First-principles data

With HSE, we obtain for monoclinic Ga2CdGeO6 (C2/c, No. 15) a calculated smallest direct gap of 3.539 eV.
With HISS, we obtain for trigonal Mg5SrP4 (11-20) (P-3m1, No. 164) (8.4 Å thick film) a calculated smallest direct gap of 2.312 eV.
With r²SCAN+D3(BJ)-ATM, we obtain for monoclinic CdMg2Te3 (Cc, No. 9) a calculated smallest direct gap of 2.451 eV.
Measurements on bulk AlAgS2 (I-42d) find a band gap of 3.13 eV (single crystal, room-temperature gap). Calculations on orthorhombic AlAgS2 (100) (Pna21, No. 33) (16.4 Å thick film) with HSE yield a calculated smallest direct gap of 2.867 eV.